VCuAl2 [P4/mmm], on the lattice of VPtAl2; DFT-LDA; density of states within about 0.2 eV of the Fermi level: 0.466 states/eV per atom; mean Fermi velocity: 3.573 10⁵ m/s
trigonal cadmium mercury zinc telluride (Cd$_3$HgZn$_2$Te$_6$) [P3m1]; DFT (r2SCAN); density: 6.014 g/cm³; mean distance to the nearest neighbour: 2.743 Å; lattice constant a: 4.526 Å; lattice constant c: 22.32 Å; mean distance from the Te site to its 4 nearest neighbours: 2.780 Å
orthorhombic ordered Mo$_{0.5}$W$_{0.5}$Si$_2$ [Cmmm], lattice parameters set to MoWGe$_4$ values; hybrid DFT (HSE06); density of states within about 0.2 eV of the Fermi level: 0.055 states/eV per atom
tetragonal barium tin oxide (Ba$_4$Sn$_3$O$_{10}$) [I4/mmm]; hybrid DFT (HSE06); calculated smallest direct gap: 3.426 eV
Sn4STe3 [R-3m]; DFT (PBEsol); volume: 29.0 Å³ per atom
ilmenite-type cadmium metagermanate; optPBE-vdW; volume: 11.9 Å³ per atom [measured: CdGeO3 (C2/c): volume = 13.41 Å³/atom (diffraction)]
hexagonal HfTiNS [P6$_3$mc]; mBEEF; calculated band gap: 0.00 eV
monoclinic ruthenium aluminum oxide (RuAlO$_4$) [P2$_1$/c]; HSE12s; net magnetic moment: 0.17 μB per atom
tetragonal Ru-Cu-Al compound Ru$_3$Cu$_2$Al$_5$ [P4/mmm]; hybrid DFT (HSE06); volume: 13.3 Å³ per atom
tetragonal La-Pt-Ag compound La$_2$PtAg [P4/mmm], lattice parameters set to Y$_2$PtAg values; DFT (PBEsol); resistivity times mean free path, ρλ (in the basal plane): 7.146 10⁻¹⁶ Ω m²; resistivity times mean free path, ρλ (along c): 10.14 10⁻¹⁶ Ω m²
Y2ScInN4 [P4/mmm]; optB86b-vdW; volume: 13.4 Å³ per atom
monoclinic YSAt [P2$_1$/m], lattice parameters set to BiSAt values; hybrid DFT (HSE06); calculated smallest direct gap: 3.946 eV